Crystal	Space group	Case	Functional	Remark	Result	observed
Co2Fe5MnNi2	No. 123	-	DFT (PBE)	-	magnetic moment per atom 1.9 μ_B/atom	-
Fe5Y	No. 191	(0001) in-plane biaxial strain of -3%, no out-of-plane cell relaxation	DFT (PBEsol)	-	⟨dNN⟩ 2.436 Å; minimum distance from Fe to its nearest neighbors 2.375 Å; distance from Fe to its farthest first-shell neighbor 2.375 Å	-
CGe3Si3Sn	No. 25	(001) in-plane biaxial strain of -3.6%, no out-of-plane cell relaxation	DFT (r2SCAN)	doubtful	elastic strain energy 35.40 meV/atom	-
TaNbC2	P4/mmm	+1.5% uniaxial strain along [110], other dimensions held	DFT (PBEsol)	without LO-TO splitting	ω_max(Γ) 614 cm⁻¹	-
wurtzite FH4N	-	-	DFT-LDA	-	static dielectric constant ε0 4	-
AlAsGaN	No. 156	-	DFT (r2SCAN)	-	calculated E_gap 0.0 eV	-
MnFeNi6	P4/mmm	-	DFT (PBEsol)	-	magnetic moment per atom 1.2 μ_B/atom	-
K2CaH2Cl2	P4/mmm	on the lattice of K2CaH2Br2	PBE+D3(BJ)	-	⟨dNN⟩ 2.647 Å; average distance from the Cl site to the atoms in its nearest-neighbour shell 2.719 Å	-
HfS2Se2Ti	-	atomically thin sheet	HSE03	-	calculated Eg (direct) 0.723 eV	-
Nb2O10TaV	No. 38	-	hybrid DFT (HSE06)	-	calculated Eg (direct) 3.338 eV	-
AsBiNb2S4	No. 164	-	DFT (PBE)	-	a-axis lattice constant 3.354 Å; length of lattice vector c 17.06 Å; density ρ 5.975 g cm⁻³; ⟨dNN⟩ 2.538 Å	-
NiTe2Zn	No. 164	-	DFT (PBEsol)	-	E_f -0.1 eV per atom	-
rock-salt RbI	Fm-3m	-	DFT (r2SCAN)	-	a-axis lattice constant 7.404 Å; density ρ 3.475 g cm⁻³; ⟨dNN⟩ 3.702 Å; minimum distance from Rb to its nearest neighbors 3.702 Å; distance from Rb to its farthest first-shell neighbor 3.702 Å	a = 7.34 Å (298 K), density = 3.55 g/cm³ (NaCl type)
W2MoNbSe8	P3m1	at 4 GPa	PBE+rVV10L	-	density of electronic states g(E) within roughly 0.4 eV on either side of the Fermi level 0.216 states/eV per atom	-
CaMg2Bi2	P-3m1	-	PET-OMAD-S (machine-learned potential)	-	c44 25.96 GPa; Poisson's ratio (Hill) 0.225; longitudinal sound speed in the polycrystalline material 3.430 km s⁻¹; polycrystalline transverse sound velocity 2.043 km s⁻¹; Debye temperature from elastic wave velocities 218.1 K	-
AgO3Sc	No. 221	-	MACE-MPA-0 (machine-learned potential)	-	volume 13 Å³ per atom	-
Ga2SSe	-	atomically thin sheet	hybrid DFT (HSE06)	-	calculated E_gap 3.2 eV	-
MgPbSSe	No. 156	-	DFT (PBEsol)	-	E_f -0.8 eV per atom	-
EuTe	No. 225	under uniaxial strain of -2% in the [111] direction	DFT (PBE)	-	calculated E_gap 0.0 eV	unstrained EuTe (NaCl type, Fm-3m): band gap = 2.0 eV (4f to 5d(t2g) conduction band)
PbRu2HfO6	P4/mmm	-	BLYP	-	N(EF) 0.615 states/eV per atom	-
Hf3O8Zr	No. 115	(110) in-plane biaxial strain of +1%	DFT (PBEsol)	doubtful	orientationally averaged effective hole mass (harmonic average) 1.226 m_e	-
C5MoSi4	No. 156	under uniaxial strain of +1.6% in the [11-20] direction	PET-OMAD-S (machine-learned potential)	-	elastic strain energy 2.962 meV/atom; stress along the uniaxial loading direction (positive for tension) 5.320 GPa	-
fluorite-type O2Si	No. 225	-	DFT (PBEsol)	-	E − E(P3221) 1141 meV/atom	-
cubic HfO2	No. 225	9 GPa	WC	-	calculated Eg (direct) 3.789 eV	HfO2 (phase not stated) at ambient pressure: smallest direct gap = 5.9 eV